First-principles data

When CrGaB2O6 (R-3) (uud spin arrangement) is calculated with DSH, the theoretical bandgap is 7.54 eV. When Cr4SiN3 (P6_3/mmc) (lattice parameters set to Cr4AlN3 values) is calculated with DFT-r2SCAN, the D(E) averaged from about 0.4 eV below to about 0.4 eV above EF is 0.428 states/eV per atom, the spin polarisation of the electronic states near the Fermi level is 24.64 % and the highest spin magnetic moment among all atomic sites is 2.867 Bohr magnetons. We ran PET-OMAD-S+D3(BJ) (machine-learned potential) on rhombohedral molybdenum disulphide (applied [1-100]–[0001] shear of +3%) and found that its strain energy is 1.457 meV atom⁻¹ and its tangential stress is 1.018 GPa. In the lab, unstrained C6HF5O (Cc) shows a volume of 12.02 Å³/atom (292 K, diffraction). When C6HF5O (Cc) (uniaxially strained by -1% along [100]) is calculated with HSE06+D3(BJ), the V/N is 11.8 Å³/atom. When Hf4MgN2O (P-6m2) is calculated with SevenNet-0 (machine-learned potential), the V/N is 15.0 Å³/atom. When LiAgAl2Sn2Se8 (Imm2) (uniaxially strained by +0.5% along [001]) is calculated with evGW0@PBEsol, the theoretical direct band gap is 0.706 eV and the median optical transition energy is 5.085 eV. When Ti2CuAl2 (R3m) is calculated with EV93, the D(E) averaged from about 0.2 eV below to about 0.2 eV above EF is 0.729 states/eV per atom. We ran PET-OMAD-S+D3(BJ) (machine-learned potential) on Cs2SrTe2 (Ibam) and found that its Hill shear modulus is 3.83 GPa, its Young's modulus (Voigt–Reuss–Hill average) is 10.53 GPa, its Poisson's ratio (Voigt–Reuss–Hill average) is 0.374, its vL (polycrystal) is 2.131 km s⁻¹, its S-wave velocity of the polycrystalline material is 0.957 km s⁻¹ and its Debye temperature (elastic) is 88.25 K. When MgNi2Ga (Fm-3m) is calculated with PET-OMat-S (machine-learned potential), the V/N is 12.9 Å³/atom. When MgPtNiIn (F-43m) is calculated with DFT-PBEsol, the Young's modulus (Voigt–Reuss–Hill average) is 82.17 GPa and the Poisson's ratio (Voigt–Reuss–Hill average) is 0.405. We ran DFT-PBEsol on Co2PtNi8 (C2/m) and found that its total magnetic moment per atom is 0.79 μB per atom. We ran DFT-PBEsol on Ba4RhP (C2/m) (under biaxial strain of +1.6% in the (001) plane, other dimensions fixed) and found that its D(E) averaged from about 0.2 eV below to about 0.2 eV above EF is 0.744 states/eV per atom, its strain energy is 1.510 meV atom⁻¹ and its average in-plane stress (tensile positive) is 0.382 GPa. We ran PET-OMat-S (machine-learned potential) on Y4CuZnGa2 (R-3m) and found that its lowest q = 0 optical phonon frequency ν_opt (minus sign if imaginary) is 57.22 cm⁻¹. When Co4CuAl3 (P4mm) is calculated with DFT-PBEsol, the mass per unit volume is 6.697 g cm⁻³, the mean nearest-neighbour distance is 2.419 Å, the a-axis length is 2.905 Å, the unit-cell parameter c is 11.17 Å and the mean distance d_avg of the 9 nearest atoms from the Cu site is 2.484 Å. When ordered CsLaTe0.5Se1.5 (P3m1) is calculated with SevenNet-l3i5 (machine-learned potential), the lowest q = 0 optical phonon frequency ν_opt (minus sign if imaginary) is 24.25 cm⁻¹. When Zr2TiS2Se4 (P3m1) is calculated with rev-vdW-DF2, the formation energy per atom is -1.38 eV per atom. When C5H5Br5 (P21/c) at ambient pressure is measured, the volume is 16.50 Å³/atom (150 K, diffraction). We ran PET-OMAD-S+D3(BJ) (machine-learned potential) on C5H5Br5 (P2_1/c) (pressurized to 8 GPa) and found that its V/N is 11.8 Å³/atom. When SnPTe3 (P-1) is calculated with BEEF-vdW (remark: doubtful: it includes the strain energy of another functional's geometry), the total energy with respect to the P21/m-ordered phase is 3.382 meV atom⁻¹. Experimentally, TaIrSi (Pnma) has a volume of 14.64 Å³/atom (diffraction). When TaIrSi (Pnma) is calculated with DFT-r2SCAN, the V/N is 14.7 Å³/atom. Experiment gives LaMnGe (P4/nmm) an ordered moment of 2.41 μB (for Mn, 280 K, neutron powder diffraction). When LaMnGe (Pmmn) (spin spiral with a rotation angle of 90°) is calculated with DFT (LDA), the D(E) averaged from about 0.4 eV below to about 0.4 eV above EF is 1.085 states/eV per atom and the highest spin magnetic moment among all atomic sites is 2.294 Bohr magnetons. When C15Bi2O15W3 (P-1) (at 1 GPa) is calculated with rVV10 (remark: doubtful: the cell isn't fully relaxed), the lowest q = 0 optical phonon frequency ν_opt (minus sign if imaginary) is 17.77 cm⁻¹. We ran DFT-PBEsol on ordered Si0.5Ge0.5 (P-6m2) and found that its V/N is 21.2 Å³/atom. We ran r2SCAN+SOC on Nb6Sn2As (P-62m) and found that its D(E) averaged from about 0.2 eV below to about 0.2 eV above EF is 0.826 states/eV per atom. We ran DFT-PBEsol on Ga3Al2P4As (R3m) (+1% biaxial strain in the (0001) plane) and found that its theoretical direct band gap is 1.287 eV.